1. monoclinic indium monoselenide (space group C2/m, No. 12): PBE+D3 lowest optical phonon at the zone centre (negative if imaginary) 50.17 cm⁻¹
2. trigonal Zn₂Hg₂S₃Se (space group P3m1, No. 156): AM05 volume 23 Å³/atom
3. orthorhombic Zn₆CaO₇ (space group Imm2, No. 44): DFT (PBE) density 4.952 g/cm³, mean distance to the nearest neighbour 2.017 Å, lattice constant a 3.350 Å, lattice constant b 23.60 Å, lattice constant c 4.618 Å, mean distance from the Ca site to its 4 nearest neighbours 2.227 Å
4. MnCr2Se4 (space group C2/m): DFT (PBEsol) net magnetic moment 0.2 μB/atom
5. monoclinic PdZrS₄ (space group P2/m, No. 10), under biaxial strain of +2.4% in the (100) plane, other dimensions fixed: r2SCAN+rVV10 energy relative to the unstrained cell 10.94 meV/atom, mean in-plane stress, positive in tension 3.405 GPa
6. orthorhombic AuIn₂Sb₃ (space group Imm2, No. 44): r2SCAN meta-GGA volume 33 Å³/atom
7. monoclinic AlScYN₃ (space group C2/m, No. 12): PET-MAD-S 1.6 (machine-learned potential) volume 12 Å³/atom
8. HfMo2SnS8 (space group C2/m): WC (remark: doubtful: it includes the strain energy of another functional's geometry) formation energy -0.8 eV/atom
9. Hg4Ga4SSe7 (space group P3m1), at 2 GPa: rev-vdW-DF2 density 7.248 g/cm³, mean distance to the nearest neighbour 2.556 Å, mean distance from the Hg site to its first shell of neighbours 2.694 Å
10. monoclinic W₄S₅Se₃ (space group Pm, No. 6), Pm configuration, 35% heteroatomic pairs: PET-OMat-S (machine-learned potential) (remark: doubtful: it includes the strain energy of another functional's geometry) formation energy -0.7 eV/atom
11. orthorhombic MoSeTe (space group Imm2, No. 44), Imm2 configuration, 65% heteroatomic pairs: PBE+D2 (remark: doubtful: it includes the strain energy of another functional's geometry) formation energy -0.4 eV/atom
12. tetragonal AlGaSb₂ (space group P4̄m2, No. 115), P = 1 GPa: HSE06@PBE calculated smallest direct gap 1.048 eV
13. trigonal MoWZr₂S₈ (space group P3m1, No. 156), +0.75% uniaxial strain parallel to [11̄00]: GFN1-xTB (tight binding) (remark: doubtful: it relaxed to a cell whose proportions differ from the given one's by over 8%) volume 19 Å³/atom
14. orthorhombic Au₂GeS₃ (space group Fdd2, No. 43): DFT-LDA hole mass (harmonic mean over directions) 0.850 m_e
15. cubic CsO4Cl (space group F-43m), -1% uniaxial strain along [110]: DFT (PBE) calculated band gap 5.3 eV
16. trigonal indium sulfide (space group P3̄m1, No. 164): PBE+D3(BJ) bulk modulus 40 GPa; vs measured: In2S3 (I41/amd): bulk modulus = 63 GPa (powder, high-pressure X-ray diffraction)
17. monoclinic Ti₂SiGe (space group C2/m, No. 12), under biaxial strain of +2% in the (001) plane: r2SCAN meta-GGA density of states within about 0.2 eV of the Fermi level 0.547 states/eV per atom, energy relative to the unstrained cell 8.332 meV/atom, mean in-plane stress, positive in tension 4.440 GPa
18. trigonal YGa₄InN₆ (space group P3m1, No. 156), under biaxial strain of -0.5% in the (0001) plane: DFT (PBEsol) volume 13 Å³/atom
19. tetragonal SnZnPbSe₄ (space group I4̄, No. 82): r2SCAN meta-GGA volume 31 Å³/atom
20. tetragonal RuTiSr₂O₆ (space group P4/mcc, No. 124): DFT (PBE) volume 12 Å³/atom
21. cubic Laves phase Zn₂Mg: r2SCAN meta-GGA density of states within about 0.2 eV of the Fermi level 0.207 states/eV per atom
22. rhombohedral Al₁₀WNb (space group R3̄, No. 148): PET-OMAD-S (machine-learned potential) formation energy -0.2 eV/atom
23. TiNbN2 (space group P4/mmm), +0.8% biaxial strain in the (110) plane: DFT-LDA volume 10 Å³/atom
24. monoclinic Mo₂W₃N₅ (space group Cm, No. 8), under biaxial strain of +0.5% in the (100) plane: r2SCAN meta-GGA density of states within about 0.2 eV of the Fermi level 0.497 states/eV per atom, energy relative to the unstrained cell 0.864 meV/atom, mean in-plane stress, positive in tension 2.734 GPa